Calculated properties

compound & space group & method & bulk elastic modulus [GPa] & observed \\
\hline
MgTiO3 & I4/m & SevenNet-0 (machine-learned potential) & 46 & MgTiO3 (R-3): bulk modulus = 161 GPa (single crystal, high-pressure single-crystal X-ray diffraction) \\